Calculated properties

Q: What does PET-OMAD-S (machine-learned potential) give for ZnPbSn₂Te₄ (space group P2/m)?
A: The V/N is 29.4 Å³/atom.

Task: estimate the PBEsol result for Sc₃S₄ (space group I4/mmm) ((100)-plane biaxial strain: -0.8%).
Answer: V/N 18.7 Å³/atom

Task: estimate the LDA result for SnGe (space group P-6m2).
Answer: V/N 27.2 Å³/atom

Task: estimate the r2SCAN result for BeZn₄Se₅ (space group I4̄m2).
Answer: V/N 21.6 Å³/atom

Q: What does WC give for Cs₂Mg₂CuAgSe₄ (space group C2/m)?
A: The V/N is 28.4 Å³/atom.

Q: What does MACE-MPA-0 (machine-learned potential) give for La6LuScO2 (space group Fm-3m) (-0.5% biaxial strain in the (001) plane)?
A: The V/N is 27.1 Å³/atom.

Task: estimate the GAM result for CoCuPd8 (space group Cmmm) (at 3 GPa).
Answer: V/N 15.0 Å³/atom

Task: estimate the PET-OMAD-S (machine-learned potential) result for Au₅Sn (space group R32) (under 10 GPa).
Answer: V/N 16.8 Å³/atom
When Au5Sn (R32) at ambient pressure is measured, the volume is 17.88 Å³/atom (diffraction).

Task: estimate the rVV10 result for ordered MoS₀.₅Se₀.₅Te (space group R3m) ((0001)-plane biaxial strain: -2.4%).
Answer: V/N 22.1 Å³/atom

Q: What does AM05 give for AlTe (space group Fm3̄m)?
A: The V/N is 24.2 Å³/atom.

Task: estimate the EAM (force field) result for Ti2TaMo3 (space group Cmmm) (+1% uniaxial strain along [100]).
Answer: V/N 16.5 Å³/atom

Q: What does HSE06 give for PtRhB₂ (space group I4̄m2)?
A: The V/N is 13.3 Å³/atom.

Q: What does PET-OMat-S (machine-learned potential) give for In6GaP3As4 (space group R3m)?
A: The V/N is 27.4 Å³/atom.

Task: estimate the HSEsol+SOC result for MoRu₃ (space group P6₃/mmc).
Answer: V/N 13.5 Å³/atom

Task: estimate the vdW-DF3-opt2 result for Pb₂SnSTe₂ (space group P3m1) ((0001)-plane biaxial strain: +1.6%).
Answer: V/N 31.2 Å³/atom

Task: estimate the MACE-MPA-0 (machine-learned potential) result for La₂Ni₂I (space group P6̄m2).
Answer: V/N 26.7 Å³/atom

Q: What does WC give for Sr₂Au₂ZnSi₅ (space group Amm2)?
A: The V/N is 19.5 Å³/atom.

Task: estimate the r2SCAN+rVV10 result for LiAu₂Sn (space group Fm3̄m).
Answer: V/N 17.8 Å³/atom

Task: estimate the HSE06 result for MgScInAl (space group Pmmm).
Answer: V/N 20.3 Å³/atom

Q: What does MS1 give for ordered Cs₀.₇₅Rb₀.₂₅Cl (space group Cmmm)?
A: The V/N is 42.6 Å³/atom.

Task: estimate the HSE06 result for InGa2Al3As6 (space group P3m1) (remark: doubtful: the cell isn't fully relaxed).
Answer: V/N 23.7 Å³/atom

Q: What does HISS give for CaPdRuGe₂ (space group I4̄m2)?
A: The V/N is 17.9 Å³/atom.

Task: estimate the LDA result for Ta4W2Ti3 (space group P-3m1).
Answer: V/N 16.3 Å³/atom

Q: What does PBEsol give for Cs₂PbCl₃I (space group I4mm)?
A: The V/N is 40.8 Å³/atom.